Calculated properties

Crystal, Symmetry, System, Method, Remark, Computed band gap [eV], experiment
CdIn2GeN4, I-42m, -, HSE06, -, 1.1, -
tetragonal potassium tetrahydridoborate, -, -, HSE06, -, 7.4, -
AgCuHgSnS4, I-4, -, HSE06, -, 0.9, -
pseudobrookite TiGa2O5, -, -, DD-RSH-CAM with spin-orbit coupling, -, 6.2, -
RbTbZnTe3, Cmcm, -, HSE06, 4f levels left out, 2.0, -
CuMg2InS4, Pmn21, -, DD-r2SCANH with spin-orbit coupling, -, 2.9, -
Ba3Sn2O7, I4/mmm, -, HSE06, -, 3.6, -
CuCa2LiN2, P42/mnm, -, DD-r2SCANH with spin-orbit coupling, -, 2.3, -
perovskite caesium calcium fluoride, -, -, r²SCAN, -, 8.1, -
microcline AlKSi3O8, -, -, HSE06, -, 6.8, -
Ba3Ti3O6(BO3)2, P-62m, -, DD-r2SCANH with spin-orbit coupling, -, 4.5, -
Ga2Mg2Te5, P-3m1, -, HSE06 with spin-orbit coupling, -, 0.5, -
Zn3Ga2Se6, C2, -, HSE06, -, 2.1, -
SnCdLi2Se4, Pmn21, -, HSE06, -, 2.3, SnCdLi2Se4 (orthorhombic): band gap = 2.2 eV
Co3FeYB, P6/mmm, -, r²SCAN, -, 0.0, -
defect chalcopyrite Al2CdTe4, I-4, start: r²SCAN, GW (G0W0@r2SCAN), -, 3.1, -
Mo3MgS4, P-1, -, HSE06, -, 1.9, -
lutetium carbodiimide (Lu2(CN2)3), R-3c, -, HSE06, -, 5.4, -
ordered CdTe0.75Se0.25, Pmm2, -, r2SCAN+rVV10, -, 1.0, -
Pb(C3H2O2N3)Br·H2O, Pna21, -, HSE06, -, 4.4, -
chalcopyrite CGSe, -, -, r²SCAN, -, 0.6, band gap = 1.68 eV (chalcopyrite)
HfZr2N4, Pnma, -, HSE06, -, 0.6, -
BaO3, Aea2, -, an optimally tuned hybrid with spin-orbit coupling, -, 6.7, -
chalcopyrite NaPN2, I-42d, -, DD-r2SCANH, -, 7.4, -
MgY2Se4 spinel, -, -, DD-r2SCANH with spin-orbit coupling, -, 2.7, -
PtLaGe, I41md, -, r²SCAN, -, 0.0, "band gap = 0 eV (a metal, no gap)"
NiGeO3, R-3, -, HSE06, -, 4.8, -
Al2BiAs, I-42d, -, G0W0 with spin-orbit coupling, -, 1.3, -
SnTi2CaO6, Amm2, -, HSE06, -, 2.9, -
Ag2HgSiS4, Pna21, -, G0W0 with spin-orbit coupling, -, 2.1, -
η-Cu3Ti3O, -, -, r²SCAN, -, 0.0, -
Ag2HgSiSe4, Pc, -, HSE06, -, 1.4, -